Computed values

| compound | symmetry | system | method | volume [Å3/atom] | experimental value |
|---|---|---|---|---|---|
| Cl$_{6}$PbRb$_{2}$ | Fm$\bar{3}$m | - | DFT (r2SCAN) | 30.0 | volume = 29.43 Å³/atom (diffraction) |
| Ga3AlSb4 | Amm2 | +1% uniaxial strain along [010] | DFT (LDA) | 28.2 | - |
| CSi$_{7}$ | R3 | (0001)-plane biaxial strain: -0.8% | Tersoff (force field) | 15.4 | - |
| AgPd$_{3}$Zn$_{4}$ | R$\bar{3}$m | under 6 GPa pressure | PET-OMat-S (machine-learned potential) | 14.6 | - |
| TaNb3P4 | C2 | -3% biaxial strain in the (010) plane | DFT-PBEsol | 15.0 | - |
| HgZnSTe | R3m | +1.5% uniaxial strain along [11-20] | DFT-PBE | 28.2 | - |
| CuPt-ordered In$_{0.5}$Ga$_{0.5}$P | R3m | (0001)-plane biaxial strain: -1.5% | DFT (LDA) | 21.8 | - |
| Cd$_{4}$NiO$_{5}$ | R$\bar{3}$m | - | PBE+U | 12.8 | - |
| C$_{3}$Ta$_{2}$Zr | P$\bar{3}$m1 | +1.6% strain applied along the [0001] axis | r²SCAN+SOC | 11.8 | - |
| GeSSeSn | Pm | (001)-plane biaxial strain: -1% | rev-vdW-DF2 | 23.8 | - |
| AlCNbTi | P$\bar{6}$m2 | (0001)-plane biaxial strain: -0.5% | optB88-vdW | 14.2 | - |
| ordered MoSe$_{1.5}$Te$_{0.5}$ | P3m1 | -1.5% strain applied along the [11$\bar{2}$0] axis | r²SCAN+D3(BJ) | 21.4 | - |